Calculated properties

[rev-vdW-DF2] Mo3ReS8 (P-6m2), +2% [11-20] uniaxial strain, lateral dimensions fixed: N(E) within ~0.4 eV of E_F = 0.262 states/eV per atom
[DFT (PBE)] BeZnSeTe (P3m1): electron band mass = 0.15 mₑ
[DFT-LDA] CuMgO2 (P-6m2): atomic volume = 10.4 A^3/atom
[DFT (PBEsol)] BiInBr6, 2D sheet: ionization potential = 7.07 eV
[revTPSS] Co3Ni4Cu (P2/m): net magnetization = 0.97 Bohr magnetons per atom
[r2SCAN meta-GGA] ordered Hf0.5Zr0.5 (Pm-3m): N(E) within ~0.2 eV of E_F = 1.906 states/eV per atom, mean carrier speed at the Fermi energy = 3.659 10⁵ m/s, energy relative to the CuPt-type phase = 92.59 meV/atom
[MACE-MPA-0 (machine-learned potential)] ordered Hf0.5Ti0.5N (C2/m): atomic volume = 10.8 A^3/atom
[MACE-MPA-0 (machine-learned potential)] ordered Sn0.5Si0.25Ge0.25S2 (Pmmm): lowest zone-center optical phonon frequency (negative if imaginary) = -169.9 cm-1
[DFT (PBE)] cubic perovskite cesium lead fluoride, -0.75% equibiaxial strain in (001): ρ = 5.668 g cm⁻³, avg. NN distance r_NN = 2.639 Å, minimum distance from Cs to its nearest neighbors = 3.439 Å, d_max from Cs to its first coordination shell = 3.458 Å, strain component in the direction normal to (001) = 0.360 % [measured: unstrained CsPbF3 (Pm-3m): density = 6 g/cm³]
[DFT (PBEsol)] simple cubic tin (remark: doubtful): N(E) within ~0.2 eV of E_F = 0.572 states/eV per atom, mean carrier speed at the Fermi energy = 13.45 10⁵ m/s
[r2SCAN meta-GGA] K4PbCTe (R3m): atomic volume = 42.9 A^3/atom
[SevenNet-l3i5 (machine-learned potential)] PbZnSe2 (R-3m), biaxially strained by -3.6% in the (0001) plane, cell otherwise fixed (remark: without LO-TO splitting): highest phonon wavenumber at q = 0 (without LO–TO splitting) = 166 cm-1
[MACE-MPA-0 (machine-learned potential)] NiCu4 (R-3m): single-crystal elastic constant C44 = 45.84 GPa, Poisson's ratio (Voigt–Reuss–Hill average) = 0.329, longitudinal wave velocity of the polycrystalline aggregate = 4.943 km s⁻¹, shear sound speed (polycrystalline) = 2.495 km s⁻¹, Θ_D (elastic) = 366.2 K
[PBE+D3(BJ)] 1T-platinum diselenide: total density of states (TDOS) at E_F = 0.258 states/eV per atom
[SevenNet-0 (machine-learned potential)] wurtzite MgSe (P63mc): single-crystal elastic constant C44 = 17.95 GPa, Poisson's ratio (Voigt–Reuss–Hill average) = 0.317, longitudinal wave velocity of the polycrystalline aggregate = 4.811 km s⁻¹, shear sound speed (polycrystalline) = 2.489 km s⁻¹, Θ_D (elastic) = 276.4 K
[DFT (PBE)] PdPtGeSi (Pm), -4.5% equibiaxial strain in (100): d_max from Si to its first coordination shell = 2.998 Å, strain component in the direction normal to (100) = 5.622 %
[PET-OMAD-S (machine-learned potential)] ordered GaP0.5As0.5 (P3m1), at the lattice parameters of In2PAs: single-crystal elastic constant C44 = 28.14 GPa, Poisson's ratio (Voigt–Reuss–Hill average) = 0.049, longitudinal wave velocity of the polycrystalline aggregate = 4.089 km s⁻¹, shear sound speed (polycrystalline) = 2.816 km s⁻¹, Θ_D (elastic) = 304.9 K
[DFT (PBE)] rutile tin dioxide, +1.5% equibiaxial strain in (001): electron band mass = 0.16 mₑ [measured: unstrained SnO2 (P42/mnm): electron mass = 0.3 m_e (density-of-states)]
[HSE06 hybrid DFT] Sn2OF2 (C2/m), -0.8% equibiaxial strain in (100) (remark: doubtful: the cell may not be fully relaxed): computed direct band gap = 3.396 eV
[GLLB-SC] CuAlI4, 2D sheet, biaxially strained in plane by -0.5%: electron band mass = 0.54 mₑ
[DFT (PBEsol)] TaSiC2 (P63mc): ρ = 7.948 g cm⁻³, avg. NN distance r_NN = 1.956 Å, a-axis length = 3.191 Å, unit-cell edge length c = 11.04 Å, average of the 4 shortest interatomic distances from the Ta site = 2.070 Å
[DFT (PBEsol)] tetragonal zirconium dioxide, -3% [001] uniaxial strain: lowest zone-center optical phonon frequency (negative if imaginary) = 141.7 cm-1
[DFT (PBEsol)] TiMnO4 (Pmn21) (remark: not the ground state): a-axis length = 2.901 Å, unit-cell parameter b = 9.182 Å, unit-cell edge length c = 4.748 Å, ρ = 4.380 g cm⁻³, avg. NN distance r_NN = 1.905 Å
[r2SCAN+D4] ordered ZnGa0.5Al1.5O4 (R-3m): formation energy per atom = -2.76 eV per atom
[DFT (PBE)] Zr9Fe2P4 (P4/mbm): formation energy per atom = -0.94 eV per atom
[r2SCAN meta-GGA] AgAuCd2Bi2 (R3m): N(E) within ~0.2 eV of E_F = 0.326 states/eV per atom
[SevenNet-l3i5 (machine-learned potential)] HfSiC2 (R3m) (remark: doubtful: the cell is unstable against strain in DFT): bulk modulus B = 166 GPa
[PET-OMat-S (machine-learned potential)] h-BN-type magnesium oxide, -0.8% equibiaxial strain in (11-20): atomic volume = 11.3 A^3/atom [measured: unstrained MgO (Fm-3m): volume = 9.35 Å³/atom (300 K, diffraction)]
[DFT-LDA] Hf2CN (C2/m), C2/m-ordered (remark: doubtful: it includes the strain energy of another functional's geometry): formation energy per atom = -1.64 eV per atom
[DFT-LDA] Hg2ZnTe3 (Imm2): atomic volume = 31.6 A^3/atom
[DFT (PBE)] WReSe4 (P-6m2), at the lattice parameters of WReS4: N(E) within ~0.2 eV of E_F = 0.454 states/eV per atom
[WC] L10 AuCu (P4/mmm), at 1.5 GPa (remark: doubtful): mean carrier speed at the Fermi energy = 10.81 10⁵ m/s